Computed values

* rutile (TiO₂), (001)-oriented surface, 14.6 Å film: DFT-HSE06 ionization energy 6.92 eV; vs lab value: ionisation energy 7.36 eV (single crystal, (001) face, photoelectron spectroscopy)
* Al1 Ga1 P1 Sb1 (R3m, #160): DFT-PBEsol density of states within about 0.4 eV of the Fermi level 0.056 states/eV per atom
* Cu2 Th1 (P6/mmm, #191), neutral interstitial argon atom, 36-atom cell, Cu-rich: r2SCAN+rVV10 formation energy 5.70 eV
* Ba1 Ca1 Hf2 O6 (Amm2, #38): DFT-r2SCAN volume 13.9 Å³ per atom
* C2 Ta1 Zr1 (R3̄m, #166), (112̄0)-oriented surface, 6.4 Å film: DFT-PBEsol surface energy 3.55 J/m²
* S2 Se2 Ti1 Zr1 (P3m1, #156): GFN1-xTB (tight binding) density of states within about 0.4 eV of the Fermi level 0.637 states/eV per atom
* Mo2Co2Ni (I4/mmm), (110) surface, 3.7 Å film: DFT-PBEsol density of states within about 0.2 eV of the Fermi level 1.229 states/eV per atom, spin polarisation near the Fermi level -53.54 %, largest spin moment on one atom 1.446 μB
* Bi4 Cl1 Gd2 I1 O8 (I4/mmm, #139): MACE-MPA-0 (machine-learned potential) bulk modulus 70 GPa
* Ge1 Ni1 Pd1 (P3m1, #156), (112̄0)-oriented surface, 6.1 Å film: DFT-PBE work function 4.70 eV
* C1 Ge3 (P6₃mc, #186), (101̄0)-oriented surface, 9.3 Å film: DFT (LDA) density of states within about 0.2 eV of the Fermi level 0.315 states/eV per atom
* AuAg (P-6m2), (11-20) surface, 7.3 Å film: SevenNet-0 (machine-learned potential) surface energy 0.86 J/m²
* Al1 C1 Hf1 Ta1 (P3̄m1, #164), neutral hafnium-site vacancy, 32-atom cell: DFT-PBE mean outward shift of the defect site's first shell of neighbours 0.081 Å, largest shift of a host atom 0.088 Å